First-principles data

DFT-PBE predicts that β-Sn3N4 (space group P63/m) (+1% biaxial strain in the (11-20) plane) has a calculated VBM–CBM gap of 0.00 eV. Measurements on unstrained Sn3N4 (γ, spinel, Fd-3m) find a band gap of 1.55 eV. WC predicts that ScSbO4 (space group No. 141) has a calculated VBM–CBM gap of 2.07 eV. DFT-PBE predicts that HfZr2N3 (space group No. 12) has a calculated VBM–CBM gap of 0.00 eV. AM05 predicts that HfTiSnSiO8 (space group Pmmm) has a calculated VBM–CBM gap of 1.38 eV. HSE06@PBE predicts that a two-dimensional crystal of ZnSiBr6 has a calculated VBM–CBM gap of 3.62 eV. HSE06@PBE gives Cd2SSe (space group No. 160) ((0001) in-plane biaxial strain of +1.5%) a calculated VBM–CBM gap of 1.52 eV. HSE03 predicts that lanthanum lutetium oxide (space group No. 156) ((0001) in-plane biaxial strain of +1%) has a calculated VBM–CBM gap of 5.03 eV. In experiments on LaLuO3 (Pnma), the optical gap is 5.6 eV (at an unstated temperature, on a single crystal). DFT-PBE predicts that HfZrGe2O8 (space group P422) (-1.2% biaxial strain in the (001) plane) has a calculated VBM–CBM gap of 3.79 eV. DFT-PBEsol gives MnFeNi6 (space group No. 225) a calculated VBM–CBM gap of 0.00 eV. DFT-r2SCAN predicts that Zr2CSn MAX phase (space group P63/mmc) (+0.8% uniaxial strain along [11-20]) has a calculated VBM–CBM gap of 0.00 eV. DFT-PBE gives honeycomb sodium iridate ([100] axis strained uniaxially by +0.75%) a calculated VBM–CBM gap of 0.00 eV. Measurements on unstrained Na2IrO3 (monoclinic layered honeycomb, C2/m) find a band gap of 0.34 eV (single crystal, 130 K, angle-integrated photoemission with in-situ potassium deposition). HSE03 gives Sr2HfZrO6 (space group P4/mmm) a calculated VBM–CBM gap of 4.79 eV. DFT-PBEsol gives CuAu-ordered Ga2PAs (space group P-4m2) a calculated VBM–CBM gap of 0.97 eV. Experiment gives Ga2PAs (alloy, F-43m) a band gap of 2.0 eV (300 K). r²SCAN0 predicts that BaCaTi2O6 (space group No. 160) has a calculated VBM–CBM gap of 4.83 eV. GW (G₀W₀@PBE) predicts that WMoS4 (space group No. 187) ((0001) in-plane biaxial strain of +1%) has a calculated VBM–CBM gap of 1.22 eV. In the lab, unstrained WMoS4 (alloy, P63/mmc) shows a band gap of 1.4 eV (photoluminescence at ambient conditions). SCAN gives cubic Laves phase LuAl2 (space group No. 227) (at the lattice parameters of ScAl2) a calculated VBM–CBM gap of 0.00 eV. Measurements on unstrained LuAl2 (C15 (Cu2Mg type), Fd-3m) find a band gap of 0 eV (a metal, no gap). DFT-PBE predicts that a two-dimensional crystal of Zr2SnPtSe8 (at the lattice parameters of Zr2SnPtS8) has a calculated VBM–CBM gap of 0.22 eV. DFT (LDA) predicts that InGa3O6 (space group No. 8) ((010) in-plane biaxial strain of -3%) has a calculated VBM–CBM gap of 1.64 eV. Experimentally, (In0.25Ga0.75)2O3 (alloy) has a band gap of 4.55 eV (PLD film). HSE06@PBE gives W2Se3Te (space group No. 156) (+2% (0001) biaxial strain, out-of-plane dimension fixed) a calculated VBM–CBM gap of 1.15 eV. mBJ gives K6Si2O7 (space group No. 14) (+4.5% (100) biaxial strain, out-of-plane dimension fixed) a calculated VBM–CBM gap of 6.40 eV. DFT-PBE predicts that BaSr2O3 (space group No. 164) (ordered, space group P3m1, 17% unlike pairs) has a calculated VBM–CBM gap of 2.39 eV. HSE06@PBE predicts that MgZn5O6 (space group Cm) has a calculated VBM–CBM gap of 2.81 eV. DFT (LDA) predicts that CaNi4S8 (space group No. 166) (remark: not the ground state) has a calculated VBM–CBM gap of 0.00 eV. HSE06@PBE gives Sr3ReH7 (space group P63/mmc) (+3% uniaxial strain along [0001]) a calculated VBM–CBM gap of 1.63 eV. WC gives PdAuSn8 (space group C222) (+1.5% biaxial strain in the (001) plane) a calculated VBM–CBM gap of 0.00 eV. GW (G₀W₀@PBE) gives GaAl2P3 (space group No. 156) (at the lattice parameters of GaAl2As3) a calculated VBM–CBM gap of 1.90 eV. DFT (LDA) gives InGaAl2O6 (space group Cm) (+1.5% biaxial strain in the (010) plane) a calculated VBM–CBM gap of 2.53 eV. DFT-HSE06 predicts that Ag2MgGeS4 (space group Aem2) has a calculated VBM–CBM gap of 1.91 eV. HSE06@PBE gives ZnAl6SiN8 (space group No. 6) ((010) in-plane biaxial strain of -1.5%) a calculated VBM–CBM gap of 4.95 eV. DFT-PBEsol predicts that SnGeSi2O8 (space group No. 44) ((001) in-plane biaxial strain of +2%) has a calculated VBM–CBM gap of 2.41 eV. DFT (LDA) predicts that GaYBi2 (space group No. 156) has a calculated VBM–CBM gap of 0.00 eV. WC gives Ta2WC3 (space group No. 164) a calculated VBM–CBM gap of 0.00 eV.